According to SevenNet-0 (machine-learned potential), alpha-MoB2 (space group P6/mmm) has a volume per atom of 9 Å^3/atom. When it is measured, the volume is 8.27 Å³/atom (diffraction).